{"compound": "WSi", "space_group": "P213, no. 198", "system": "+4.5% [111] uniaxial strain, lateral dimensions fixed", "method": "DFT (r2SCAN)", "D(E) averaged from about 0.2 eV below to about 0.2 eV above EF [states/eV per atom]": 0.580, "strain energy [meV/atom]": 36.00, "uniaxial stress σ (positive in tension) [GPa]": 17.04}
{"compound": "Hf2SrBaO6", "space_group": "Fm-3m, no. 225", "method": "SevenNet-l3i5 (machine-learned potential)", "E_form [eV/atom]": -3.37}
{"compound": "Co2Fe3Rh2Ir", "space_group": "Fmmm, no. 69", "method": "MACE-MPA-0 (machine-learned potential)", "remark": "without LO-TO splitting", "highest phonon wavenumber at q = 0 (without LO–TO splitting) [cm-1]": 222}
{"compound": "MoZr2Ge2Si4", "space_group": "C2, no. 5", "system": "6 GPa", "method": "DFT (r2SCAN)", "lattice parameter a [Å]": 4.855, "unit cell dimension b [Å]": 8.483, "lattice parameter c [Å]": 6.708, "ρ_calc [g/cm³]": 6.443, "mean nearest-neighbour distance [Å]": 2.574, "Zr-site bond length averaged over the 10 nearest neighbours [Å]": 2.766}
{"compound": "Ag3AsO4", "space_group": "P-43n, no. 218", "system": "(001) biaxial strain, ε = -3%", "method": "rSCAN", "D(E) averaged from about 0.4 eV below to about 0.4 eV above EF [states/eV per atom]": 0.243}
{"compound": "CaGeTe2", "space_group": "P4/mmm, no. 123", "method": "vdW-DF-cx", "remark": "doubtful: the differences between the cells may be largely numerical noise or rounding", "elastic stiffness constant C44 [GPa]": 9.64}
{"compound": "Pt4CoFe", "space_group": "P21/m, no. 11", "method": "PET-OMat-S (machine-learned potential)", "mean atomic volume [Å³/atom]": 14.5}
{"compound": "C4H9PO4S", "space_group": "Pc, no. 7", "system": "ε_[001] = +1%, uniaxial", "method": "HSE06+D3(BJ)", "remark": "doubtful", "CBM effective mass [m_e]": 2.95}
{"compound": "fluorite-type Sn2Pt", "method": "r²SCAN+SOC", "mean atomic volume [Å³/atom]": 22.6, "measured": "volume = 22.25 Å³/atom (diffraction)"}
{"compound": "CdZnAgPd", "space_group": "F-43m, no. 216", "method": "hybrid DFT (HSE06)", "E_form [eV/atom]": -0.32}
{"compound": "MnFe7", "space_group": "Cmmm, no. 65", "method": "DFT (PBEsol)", "D(E) averaged from about 0.2 eV below to about 0.2 eV above EF [states/eV per atom]": 1.021, "spin polarization near EF [%]": 45.47, "maximum atom-resolved spin moment [μB]": 2.141}
{"compound": "TiNb3Co7Ag", "space_group": "R3m", "method": "PET-OMat-S (machine-learned potential)", "remark": "without LO-TO splitting", "highest phonon wavenumber at q = 0 (without LO–TO splitting) [cm-1]": 365}
{"compound": "Pt3GdGe", "space_group": "P4mm, no. 99", "system": "keeping the ScPt3Ge lattice", "method": "HISS", "computed band gap [eV]": 0.00}
{"compound": "RuF2Cl2", "space_group": "Cmmm, no. 65", "system": "keeping the RuF2Br2 lattice", "method": "hybrid DFT (HSE06)", "maximum atom-resolved spin moment [μB]": 1.343}
{"compound": "Cd3S2Se", "space_group": "P63mc, no. 186", "method": "PET-OMat-S (machine-learned potential)", "mean atomic volume [Å³/atom]": 27.4}
{"compound": "W2AlInO8", "space_group": "P-3m1, no. 164", "method": "DFT (PBEsol)", "Voigt–Reuss–Hill shear modulus [GPa]": 26.13, "Hill-averaged Young's modulus [GPa]": 65.57, "elastic stiffness constant C11 [GPa]": 130.7, "elastic stiffness constant C12 [GPa]": 59.64, "elastic stiffness constant C13 [GPa]": 19.16}
{"compound": "CdSr2RhO5", "space_group": "Immm", "system": "-2.25% biaxial strain in the (001) plane, other dimensions held", "method": "MACE-MPA-0 (machine-learned potential)", "strain energy [meV/atom]": 11.14, "average in-plane stress (σxx + σyy)/2 (tensile > 0) [GPa]": -5.831}
{"compound": "RuRbCsCl4Br2", "space_group": "I-4m2, no. 119", "method": "DFT (r2SCAN)", "E_form [eV/atom]": -1.45}
{"compound": "YbCs2BrCl3", "space_group": "Cmmm, no. 65", "method": "DFT (PBEsol)", "CBM effective mass [m_e]": 0.38}
{"compound": "Ti4Ge2SnPb", "space_group": "P2/m, no. 10", "method": "DFT (r2SCAN)", "Ge-site bond length averaged over the 6 nearest neighbours [Å]": 2.543}
{"compound": "SnCuSr", "space_group": "P63/mmc, no. 194", "method": "DFT (r2SCAN)", "lowest optical phonon frequency at Γ (imaginary shown as negative) [cm-1]": 55.84}
{"compound": "Al5NAs2Bi2", "space_group": "R3m, no. 160", "method": "rev-vdW-DF2", "remark": "doubtful: it includes the strain energy of another functional's geometry", "E_form [eV/atom]": -0.09}
{"compound": "Fe2Y4Cd3", "space_group": "P2/m, no. 10", "method": "DFT (PBEsol)", "lowest optical phonon frequency at Γ (imaginary shown as negative) [cm-1]": 65.66}
{"compound": "SnTiNbS6", "space_group": "P3m1, no. 156", "method": "rev-vdW-DF2", "E_form [eV/atom]": -1.02}
{"compound": "GeH3BCl5AsSi", "space_group": "P21/m, no. 11", "system": "1 GPa", "method": "r²SCAN-L", "remark": "doubtful", "harmonic mean of the directional hole effective masses [m_e]": 1.766}
{"compound": "Cu2AgPTe4", "space_group": "Aem2, no. 39", "method": "TASK", "D(E) averaged from about 0.4 eV below to about 0.4 eV above EF [states/eV per atom]": 0.435}
{"compound": "ZnBa3Se4", "space_group": "R-3c, no. 167", "system": "ε_[0001] = +1.6%, uniaxial", "method": "B1WC", "strong-absorption onset (α = 10 μm⁻¹) [eV]": 3.526, "reflectance at 589 nm [%]": 16.47, "589 nm refractive index": 2.366, "k at 589 nm": 0.000, "193 nm refractive index": 2.326, "k at 193 nm": 1.853}
{"compound": "ZrPbSi2O7", "space_group": "C2, no. 5", "system": "keeping the CaZrSi2O7 lattice", "method": "GW (G0W0@HSE06)", "computed band gap [eV]": 6.00}
{"compound": "Ta9Cu", "space_group": "Cmmm", "system": "at 4.5 GPa", "method": "r²SCAN-L", "D(E) averaged from about 0.2 eV below to about 0.2 eV above EF [states/eV per atom]": 1.226}
{"compound": "MnLaSiN", "space_group": "P4/nmm, no. 129", "system": "spin-polarized, FM", "method": "RPA@PBEsol", "remark": "doubtful: it includes the strain energy of another functional's geometry", "E_form [eV/atom]": -0.92}
{"compound": "MnNaAsO4", "space_group": "I-4, no. 82", "method": "DFT (PBEsol)", "magnetic moment [Bohr magnetons per atom]": 0.71}
{"compound": "Sn3InZn4La4", "space_group": "Pm, no. 6", "method": "HISS", "computed band gap [eV]": 0.00}